Computed values

Task: estimate the PET-OMat-S (machine-learned potential) result for HfTi3Si4 (space group Pmmm).
Answer: energy of formation -0.5 eV per atom

Task: estimate the DFT-LDA result for MoPt5 (space group No. 8) (biaxial ε_∥ = +1%, (001) plane).
Answer: longest distance from Mo to its first shell of neighbours 2.877 Å and strain normal to the (001) plane -1.157 %

Task: estimate the GGA-PBE result for SnSi4C5 (space group R3m).
Answer: lowest optical phonon at the zone centre (negative if imaginary) 100.1 cm⁻¹ and mean electronic relative permittivity 7.673

Q: What does SevenNet-0 (machine-learned potential) give for FeCoAl2 (space group No. 26) (remark: without LO-TO splitting)?
A: The top optical phonon is 398 cm⁻¹.

When unstrained Si (4-layer polytype, P63/mmc) is measured, the highest zone-centre phonon is 516 cm⁻¹ (powder, Raman at room temperature).
Q: What does spline MEAM (force field) give for lonsdaleite Si (biaxial ε_∥ = +0.5%, (10-10) plane) (remark: without LO-TO splitting)?
A: The top optical phonon is 496 cm⁻¹.

Q: What does GGA-PBE give for Ga2Al3 (space group No. 12) ((001)-plane biaxial strain: -3.6%, cell clamped out of plane)?
A: The density of states within about 0.2 eV of the Fermi level is 0.384 states/eV per atom and the mean in-plane stress, positive in tension is -6.369 GPa.

Q: What does GGA-PBE give for V3Mn3Pb2 (space group No. 6) (at the lattice parameters of V3Mn3Sn2) (remark: doubtful)?
A: The net moment is 0.5 μB per atom.

Q: What does PET-OMAD-S (machine-learned potential) give for Al5YN6 (space group No. 123)?
A: The energy of formation is -1.2 eV per atom.

Q: What does GGA-PBEsol give for W2MoSi6 (space group No. 21) (-1.5% [001] uniaxial strain, lateral dimensions fixed)?
A: The energy relative to the unstrained cell is 4.402 meV/atom and the uniaxial stress, positive in tension is -7.092 GPa.

Task: estimate the GGA-PBE result for Ba2ZrPbO6 (space group No. 123).
Answer: energy of formation -2.5 eV per atom

Q: What does DFT-LDA give for ScGaAlN3 (space group No. 156)?
A: The hole mass (harmonic mean over directions) is 0.697 m_e, the shear modulus (Hill average) is 152.8 GPa, the Young's modulus (Hill average) is 379.9 GPa, the elastic constant C11 is 495.7 GPa and the elastic constant C12 is 141.0 GPa.

Task: estimate the MACE-MPA-0 (machine-learned potential) result for TiSi2O6 (space group C2) (+1% uniaxial strain along [010]).
Answer: volume 15 Å³ per atom